Y2ScPt6Pd3 in C2/m; optB88-vdW; cell volume per atom: 17 Å³/atom
Cs2BaCaZnSe4 in Cm, monoclinic; mBEEF; cell volume per atom: 38 Å³/atom
osbornite (TiN); LDA; cell volume per atom: 9 Å³/atom; vs expt.: volume = 9.49 Å³/atom (diffraction)
SnGe4 in R3m, rhombohedral, under an applied pressure of 6 GPa; HSE06; cell volume per atom: 23 Å³/atom
Mg3Sn2ZnO6 in Pm; rVV10; cell volume per atom: 13 Å³/atom
CuPt3 in Pmmm, orthorhombic; r²SCAN; cell volume per atom: 15 Å³/atom
NiAlGe in F-43m, cubic; LAK; cell volume per atom: 15 Å³/atom
La2Mn2O3Te2 in Immm, orthorhombic; HSE06; cell volume per atom: 20 Å³/atom